Simulation summary

| compound | space group | system | lab value | functional | remark | result |
|---|---|---|---|---|---|---|
| pyrite FeS₂ | Pa-3 | (001)-oriented surface, d_slab = 10.6 Å | - | HSE | doubtful | CBM depth below vacuum 4.0 eV |
| Cs2KRbS6 | Cm | - | - | vdW-DF-cx | - | calculated band-gap energy 1.5 eV |
| PbSnSeTe | R3m | Sb substituting for Te, 1 in 7 | - | GGA-PBEsol | doubtful: the cells may differ in a second way, such as a distortion that only some of them made, so their differences needn't come from the stated change | ΔE_sub 0.8 eV |
| molybdenum telluride (MoTe₂) | - | ultrathin sheet | - | PBE0@PBE | - | CBM depth below vacuum 3.2 eV |
| ordered Sn₀.₂Ge₀.₈ | Cm | Sb_Sn (site 2 of 2), substitution level 1/6 | - | GGA-PBE | - | electronic density of states near the Fermi level (within about 0.4 eV) 0.138 states/eV per atom |
| ordered Ga₀.₅Al₀.₅N | R-3m | (11-20)-oriented surface, d_slab = 7.3 Å | - | PET-OMAD-S (machine-learned potential) | - | γ_surf 2.6 J/m^2 |
| gallium selenide (GaSe) | - | V_Ga⁰ in a sheet, supercell size: 36 atoms | - | PBEsol+D3 | doubtful | net spin magnetic moment per cell 0.008 μ_B; largest local spin magnetic moment μ_spin 0.000 μ_B |
| B1 N1 | P-6m2 | - | a = 2.504, c = 6.661 Å (α, hexagonal) | rev-vdW-DF2 | - | cell length a 2.511 Å; lattice parameter c 6.474 Å |
| Cd1 S1 Se2 Te1 Zn3 | Pmm2 | - | - | Stillinger-Weber (force field) | - | arithmetic mean of the Voigt and Reuss shear moduli 34.35 GPa; isotropic Young's modulus in the Voigt–Reuss–Hill (VRH) scheme 88.85 GPa; Γ-point frequency of the computational cell's topmost phonon branch 423.3 cm-1; Cd₄Se₂STe–Zn₄Se₂STe mixing energy (Pmm2 endmembers as reference) -1.053 meV atom⁻¹; ν_H 0.293; longitudinal sound velocity v_l (polycrystalline) 4.727 km s⁻¹ |
| FeCoNi | Imm2 | - | - | GGA-PBEsol | - | volume per atom 11 Å3/atom |
| intermetallic PdRu₃ | Pm-3m | (111)-oriented surface, d_slab = 4.4 Å | - | GGA-PBE | doubtful | electronic density of states near the Fermi level (within about 0.2 eV) 1.493 states/eV per atom |
| intermetallic MoAl₅ | P6₃22 | (10-10)-oriented surface, d_slab = 12.7 Å | - | GGA-PBEsol | - | electronic density of states near the Fermi level (within about 0.2 eV) 0.374 states/eV per atom |
| Pt1 S2 Se2 Sn1 | C2/m | - | - | r2SCAN+rVV10+SOC | doubtful | effective mass of electrons 0.45 m_e |
| ordered GaAs₀.₅Sb₀.₅ | P3m1 | - | - | MACE-MPA-0 (machine-learned potential) | - | volume per atom 27 Å3/atom |
| TiRuO4 | P-421m | - | - | rSCAN | - | electronic density of states near the Fermi level (within about 0.4 eV) 0.492 states/eV per atom |
| Al2 Ga2 N1 P1 Sb2 | P2 | - | - | MACE-MPA-0 (machine-learned potential) | - | bulk modulus 63 GPa |
| As1 S1 Se2 Tl3 | Cm | (010)-oriented surface, d_slab = 9.6 Å | - | GGA-PBE | doubtful: it includes the strain energy of another functional's geometry | γ_surf 0.2 J/m^2 |
| indium phosphide (InP) | - | (110)-oriented surface, d_slab = 16.8 Å | electron affinity 4.4 eV ((110) face, derived from the photoelectric threshold) | optB86b-vdW | - | CBM depth below vacuum 4.5 eV |
| ordered Si₀.₈₇₅Ge₀.₁₂₅ | Cm | P_Ge, substitution level 1/4 | - | GGA-PBE | - | ΔE_sub 0.1 eV |
| barium zinc oxide (BaZnO₂) | P3₁21 | (10-10)-oriented surface, d_slab = 11.9 Å | - | PET-OMat-S (machine-learned potential) | - | γ_surf 0.8 J/m^2 |
| C2 Hf1 Si1 | R3m | (11-20)-oriented surface, d_slab = 11.5 Å | - | GGA-PBE | - | ionization energy 3.6 eV |
| yttrium boride (YB₆) | Pm-3m | V_B⁰, supercell size: 28 atoms | - | GGA-PBEsol | - | electronic density of states near the Fermi level (within about 0.4 eV) 0.154 states/eV per atom |
| anatase TiO₂ | I4₁/amd | (100)-oriented surface, d_slab = 3.8 Å | TiO2 (anatase, I41/amd): ionisation energy 7.3 eV (valence band maximum relative to vacuum) | HSEsol | - | ionization energy 8.6 eV |
| cerium copper antimonide (CeCuSb₂) | P4/nmm | (100)-oriented surface, d_slab = 8.7 Å | - | GGA-PBEsol | doubtful | electronic density of states near the Fermi level (within about 0.2 eV) 1.403 states/eV per atom |